1. YScAl2O6 [P-3m1]: SevenNet-0 (machine-learned potential) average volume per atom 11.3 A^3/atom
2. ordered Ge0.0625Si0.9375 [P3m1]: PBEsol unit-cell edge length a 3.836 Å, c lattice constant 25.35 Å, volumetric mass density 2.538 g/cm^3, ⟨dNN⟩ 2.354 Å, shortest Ge–X distance (X in the first shell) 2.369 Å, distance from germanium to the furthest atom in its first coordination sphere 2.407 Å
3. paraelectric LiNbO3, at 5 GPa: PET-MAD-S 1.6+D3(BJ) (machine-learned potential) average volume per atom 10.2 A^3/atom [experiment: LiNbO3 (R-3c) at ambient pressure: volume = 10.29 Å³/atom (diffraction)]
4. TiZr2O6 [Immm], at 10 GPa: TPSS computed min. direct gap 2.126 eV
5. Ta2Br [C2/m]: PBEsol (remark: without LO-TO splitting) highest Γ-point phonon frequency 188 cm^-1
6. CoRuSi2 [P4/mmm]: PBE DOS within ~0.2 eV of EF 0.451 states/eV per atom, mean carrier speed at the Fermi energy 3.924 10⁵ m/s
7. PtCoNi2Ge2Si2 [Pm], -1.5% biaxial strain in the (010) plane: r2SCAN DOS within ~0.2 eV of EF 0.280 states/eV per atom
8. In2GaSe2S, sheet, -1.5% uniaxial strain along a shortest lattice vector: PBEsol computed band gap 1.52 eV
9. Zn5S2Se2Te [R3m]: LDA average volume per atom 21.9 A^3/atom
10. fluorite-type CoSi2: PBE DOS within ~0.2 eV of EF 0.350 states/eV per atom, mean carrier speed at the Fermi energy 7.389 10⁵ m/s, shear modulus (VRH average) 66.01 GPa, E_Hill 176.4 GPa, single-crystal elastic constant C11 237.9 GPa, single-crystal elastic constant C12 149.6 GPa [experiment: Young's modulus = 160 GPa, C11 = 225 GPa (single crystal, 298 K, ultrasonic), C12 = 138 GPa (single crystal, 298 K, ultrasonic)]
11. LuAl2BO6 [R32]: MACE-MPA-0 (machine-learned potential) average volume per atom 9.5 A^3/atom
12. BaPbSn2O6 [P4/mmm]: MACE-MPA-0 (machine-learned potential) shear modulus (VRH average) 79.00 GPa, E_Hill 198.8 GPa, single-crystal elastic constant C11 241.8 GPa, single-crystal elastic constant C12 85.84 GPa, single-crystal elastic constant C13 82.44 GPa, single-crystal elastic constant C33 248.2 GPa
13. Ni3Sn3Bi [Cm]: r2SCAN DOS within ~0.2 eV of EF 0.452 states/eV per atom
14. In2GaAsSb2 [Pmn21], +1.2% uniaxial strain along [100]: LDA computed band gap 0.00 eV
15. 4H-SiC [P63mc], +1.2% biaxial strain in the (0001) plane: PBE strain energy 5.267 meV atom⁻¹, average in-plane normal stress (+ tensile, − compressive) 6.623 GPa
16. GeCrTe3, sheet, +1.2% biaxial strain in its plane: PBE largest on-site spin moment 3.073 μ_B, strain energy 2.430 meV atom⁻¹, average in-plane stress σ2D (+ tensile, − compressive) 0.814 N/m
17. MgZnO2 [R3m]: PBEsol computed band gap 1.55 eV [experiment: MgZnO2 (alloy, P63mc): band gap = 4.5 eV (film)]
18. CaPbCrNbO6 [F-43m], on the lattice of SrPbCrNbO6: r2SCAN total magnetic moment per atom 0.30 μB per atom
19. Cs2O6IBr [Cm]: PBEsol compression modulus 21 GPa
20. W2Se3Te [P3m1], -3% uniaxial strain along [11-20]: rev-vdW-DF2 computed band gap 0.84 eV
21. MgAg [R-3m]: r2SCAN+D4 (remark: doubtful) mean carrier speed at the Fermi energy 11.42 10⁵ m/s
22. Y2PdO4 [I4/mmm]: LDA DOS within ~0.2 eV of EF 0.285 states/eV per atom
23. SrCeO3 [P3m1], +2.4% biaxial strain in the (0001) plane: PBE+D3 strain energy 11.46 meV atom⁻¹, average in-plane normal stress (+ tensile, − compressive) 4.875 GPa
24. Sr2MnPtO6 [P4/mmm]: LDA DOS within ~0.2 eV of EF 0.610 states/eV per atom, DOS spin polarization near EF 24.84 %